Within PET-OMAD-S (machine-learned potential), Pb5S2Se3 in I4/mmm (remark: without LO-TO splitting) is found to have a highest zone-center phonon of 177 cm⁻¹.

Ta6MoW3 in Amm2 was studied in r2SCAN (remark: without LO-TO splitting), where its highest zone-center phonon equals 216 cm⁻¹.

Ca2ZnO3 in P-3m1 was studied in r2SCAN (remark: without LO-TO splitting), where its highest zone-center phonon equals 534 cm⁻¹.

Within PET-OMat-S (machine-learned potential), PdNb2Si2 in Immm (-1.5% [100] uniaxial strain) (remark: without LO-TO splitting) is found to have a highest zone-center phonon of 482 cm⁻¹.

Within r2SCAN, PbCd2S3 in P6_3mc (remark: without LO-TO splitting) is found to have a highest zone-center phonon of 297 cm⁻¹.

Within HSE06, FeCr3Mo2 in R-3m (+3% strain along the [11-20] axis, no transverse cell relaxation) (remark: without LO-TO splitting) is found to have a highest zone-center phonon of 339 cm⁻¹.

InCu2 in Cmcm ((001) plane strained biaxially by +1.5%, remaining dimensions unchanged) was studied in CHGNet 0.3.0 (machine-learned potential) (remark: without LO-TO splitting), where its highest zone-center phonon equals 196 cm⁻¹.

Within HISS, aluminum antimonide (AlSb) in P4_2/mnm (in the GaSb lattice) (remark: without LO-TO splitting) is found to have a highest zone-center phonon of 354 cm⁻¹. Measurements on unstrained AlSb (F-43m) find a highest zone-centre phonon of 319 cm⁻¹ (infrared reststrahlen reflectivity).

Hf3C2 in P-3m1 (in the Sc3C2 lattice) was studied in r2SCAN (remark: without LO-TO splitting), where its highest zone-center phonon equals 538 cm⁻¹.

Within r2SCAN, β-gallium oxide in C2/m (-2% [010] uniaxial strain) (remark: without LO-TO splitting) is found to have a highest zone-center phonon of 767 cm⁻¹. As measured, Ga2O3 (C2/m) has a highest zone-centre phonon of 767 cm⁻¹ (at room temperature, by Raman scattering, on a single crystal).

Within PBEsol, platinum monogermanide (PtGe) in P2_13 (remark: without LO-TO splitting) is found to have a highest zone-center phonon of 193 cm⁻¹.

Within PET-OMAD-S (machine-learned potential), BiScO3 in Cc (remark: without LO-TO splitting) is found to have a highest zone-center phonon of 646 cm⁻¹.

Ag2NaInBr4 in P2/m (on the lattice of K2NaInBr4) was studied in SevenNet-l3i5 (machine-learned potential) (remark: without LO-TO splitting), where its highest zone-center phonon equals 165 cm⁻¹.

Within HSE12s, BiHfTi2 in P4/mmm (remark: without LO-TO splitting) is found to have a highest zone-center phonon of 230 cm⁻¹.

Within PBEsol, dicopper tin trisulfide (Cu2SnS3) in Imm2 (P = 12 GPa) (remark: without LO-TO splitting) is found to have a highest zone-center phonon of 404 cm⁻¹.

TiTa2Mg in P4/mmm was studied in EAM (force field) (remark: without LO-TO splitting), where its highest zone-center phonon equals 272 cm⁻¹.

ordered InTe0.5Se0.5 in Cm (+3% strain along the [010] axis, no transverse cell relaxation) was studied in HSE06+D3 (remark: without LO-TO splitting), where its highest zone-center phonon equals 210 cm⁻¹.

Within r2SCAN, ThSrCl6 in R-3 (+2.25% [11-20]/[0001] shear strain) (remark: without LO-TO splitting) is found to have a highest zone-center phonon of 302 cm⁻¹.

AgSr2P in R-3m was studied in r2SCAN (remark: without LO-TO splitting), where its highest zone-center phonon equals 215 cm⁻¹.

Zn3S2Te in R3m was studied in r2SCAN (remark: without LO-TO splitting), where its highest zone-center phonon equals 331 cm⁻¹.

Within MACE-MPA-0 (machine-learned potential), AlIrFeHf in F-43m (in the HfFeIrIn lattice) (remark: without LO-TO splitting) is found to have a highest zone-center phonon of 216 cm⁻¹.

Pd3Ga in Pm-3m was studied in HSE06 (remark: without LO-TO splitting), where its highest zone-center phonon equals 221 cm⁻¹.

Within r2SCAN, IrLaBa in P3m1 (remark: without LO-TO splitting) is found to have a highest zone-center phonon of 128 cm⁻¹.

Within r2SCAN, AlLuMgO4 in Imma (remark: without LO-TO splitting) is found to have a highest zone-center phonon of 675 cm⁻¹.